Calculated properties

Li$_{2}$TiS$_{2}$ (P$\bar{3}$m1)
functional: r2SCAN meta-GGA
ρ: 2.67 g cm⁻³
decomposition energy ΔE$_{d}$ (compound minus competing phases): 145 meV/atom
cohesive energy: 4.17 eV/atom

Sn2P2S6 (Cc)
functional: r2SCAN+rVV10
atomic volume: 24.5 Å³/atom
measured: Sn2P2S6 (P21/c): volume = 22.66 Å³/atom (diffraction)

CsCaMg$_{3}$P$_{3}$ (Pmm2)
functional: HSEsol
atomic volume: 26.7 Å³/atom

BeH2 (I-42d)
functional: DFT (PBE)
ρ: 0.74 g cm⁻³
cohesive energy: 2.81 eV/atom
measured: BeH2 (amorphous): density = 0.65 g/cm³ (298 K)